Formula & Space group & Case & Functional & Result & measured \\
\hline
Hf8BC3N4 & R-3m & (01-12) surface & learned potential, on a structure that it relaxed and DFT didn't & adsorption energy of H by a learned potential, on a structure that it relaxed and DFT didn't -0.47 eV; adsorption energy of N by a learned potential, on a structure that it relaxed and DFT didn't -0.81 eV; adsorption energy of H less that of N by a learned potential, on a structure that it relaxed and DFT didn't 0.34 eV & - \\
LaCu15CdZn8Ge7S32 & P-4 & - & r²SCAN & density 4.42 g/cm³; energy above competing phases 41 meV/atom; cohesive energy 3.70 eV/atom & - \\
B4 W1 Y1 & Pbam & - & r²SCAN+rVV10 & volume 10.6 Å³ per atom & - \\
CaLa5Si12ON21 & P1 & site: La1 & an estimate of Ce³⁺'s light (PBEsol ΔSCF and a learned potential's force constants, scaled to measurement) & estimated energy of Ce³⁺'s 5d-4f emission 2.37 eV & - \\
Nb4Ni3Ge7 & F222 & - & r²SCAN & formation energy -0.33 eV per atom & - \\
Al7 Ge1 Sr2 & P4/mmm & - & r²SCAN & bulk modulus 56 GPa & - \\
Ga3 S1 Se2(001) surface & Cmcm & - & r²SCAN+rVV10 & surface energy 0.13 J/m² & - \\
Ge4 In3 O14 Tl1 & R-3m & - & r²SCAN & density 7.54 g/cm³; energy above competing phases 1 meV/atom; cohesive energy 4.65 eV/atom & - \\
Ge2 Si1 & Imma & - & r²SCAN & volume 21.8 Å³ per atom & - \\
F6 Mn1 Zn1 & R-3 & start: r²SCAN & G₀W₀@r²SCAN & band gap by G0W0 from r2SCAN 5.59 eV; least direct gap within one spin by G0W0 from r2SCAN 5.59 eV; splitting of the conduction edge between the spins by G0W0 from r2SCAN 0.37 eV; splitting of the valence edge between the spins by G0W0 from r2SCAN 0.88 eV & - \\
NbO2 & Pna21 & - & G0W0 with spin-orbit coupling & theoretical band gap 1.09 eV & NbO2 (I41/a): band gap = 0.88 eV \\
Mo3 N5 & Cmcm & - & r²SCAN+rVV10 & formation energy -0.33 eV per atom & - \\
Al2 Co1 & Fm-3m & - & r²SCAN & formation energy -0.19 eV per atom & - \\
Cu2 P2 Ti1 & P-3m1 & - & r²SCAN & volume 14.2 Å³ per atom & - \\
MgCd3Te4 & Amm2 & (100) surface & r²SCAN+rVV10 & semilocal electron affinity 4.12 eV; semilocal ionisation energy 5.65 eV & - \\
Ir1 O4 Sr2 & Cmce & - & SCAN & net magnetic moment 0.00 μB per atom & Ir1 O4 Sr2 (I41/acd): saturation moment per atom = 0.0071 μB (polycrystal, 5 K, weak ferromagnet, moment at 70 kOe, vibrating sample magnetometer) \\
Ca4 N4 Ti1 & P-43m & - & HSEsol & theoretical least direct gap 2.79 eV; density 3.37 g/cm³; energy above competing phases 380 meV/atom & - \\
ScNi4Sb2 & P42/mnm & - & GGA-PBEsol & volume 15.0 Å³ per atom & - \\
Hf2 Os10 Sc5 Ta3(01-15) surface & R-3m & - & r²SCAN & surface energy 3.07 J/m² & - \\
Al2 Cu1 Rh1(111) surface & Fm-3m & - & r²SCAN+rVV10 & surface energy 1.82 J/m² & - \\
Ba3 N1 Te1(001) surface & Cmcm & - & GGA-PBEsol & surface energy 0.32 J/m² & - \\
In1 Pd2 Y1(114) surface & I4/mmm & slab: large & BEEF-vdW, on RPBE's structures & adsorption energy of H by BEEF-vdW -0.24 eV; adsorption energy of CO by BEEF-vdW -1.19 eV; adsorption energy of H less that of CO by BEEF-vdW 0.95 eV & - \\
NaLuSiO4 & Pnma & - & PBEsol, at the ground state's structure & estimated depth of Ce³⁺'s 5d level below the conduction band 0.03 eV & - \\
Sc3Hf2Pt2Cu3Sn5 & C2 & neutral Cu vacancy & r²SCAN & change of the net moment by a vacancy 0.00 μB & - \\